Computed values

Mo3ReS6Se2 (P3m1) was studied in DFT-r2SCAN, where its net moment equals 0.07 μB per atom.
When unstrained SnSe2 (P-3m1) is measured, the band gap is 1.02 eV. Within PBE0, CdI2-type SnSe2 (+2.4% biaxial strain in the (0001) plane) (remark: doubtful: the step to a band edge, which was taken from another method's bands, may not hold here) is found to have a calculated band gap of 1.34 eV.
monoclinic Cd4S2SeTe (Cm) (-3% biaxial strain in the (001) plane, other dimensions held) was studied in DFT-r2SCAN, where its mean electron mass equals 0.13 electron masses.
Measurements on HfSe2 (P-3m1) find a band gap of 1.13 eV. 1T-HfSe2 (P-3m1) was studied in GW (G₀W₀@PBE), where its calculated band gap equals 0.96 eV.
cubic K2ReBr6 (Fm-3m) was studied in optB86b-vdW (remark: not the ground state), where its largest spin moment on one atom equals 2.347 μB.
orthorhombic HfTaTi2Si4 (hafnium tantalum titanium silicide) (Pmm2) (at 3 GPa) was studied in DFT-PBE, where its longest distance from Ti to its first shell of neighbours equals 2.899 Å and its change in volume equals -2.559 %.
A freestanding sheet of Cr3S4 (chromium sulfide) (on the lattice of Cr3Se4) was studied in DFT-PBEsol, where its work function equals 5.53 eV.
Experiment gives unstrained MnBaO3 (P63/mmc) a volume of 13.54 Å³/atom (diffraction). Within MACE-MPA-0 (machine-learned potential), 2H-MnBaO3 (P63/mmc) (+1.5% biaxial strain in the (0001) plane) is found to have a volume of 14.8 Å³ per atom.
Cs2MnSnTe4 (Fddd) (+1.2% uniaxial strain along [010]) was studied in BLYP, where its net moment equals 0.62 μB per atom.
tetragonal intermetallic NiPtAg2Co4 (P4/mmm) was studied in DFT-PBE, where its density of states within about 0.4 eV of the Fermi level equals 1.415 states/eV per atom, its spin polarisation near the Fermi level equals -76.86 % and its largest spin moment on one atom equals 1.743 μB.
trigonal Ga2In2SSe3 (P3m1) (+1.5% biaxial strain in the (0001) plane) was studied in PBE+D3(BJ), where its lattice constant a equals 3.911 Å, its lattice constant c equals 16.13 Å, its density equals 4.957 g/cm³, its mean distance to the nearest neighbour equals 2.552 Å, its shortest distance from S to its first shell of neighbours equals 2.540 Å and its longest distance from S to its first shell of neighbours equals 2.540 Å.
orthorhombic HfCrC (hafnium chromium carbide) (Pnma) was studied in DFT-PBE, where its volume equals 13.4 Å³ per atom.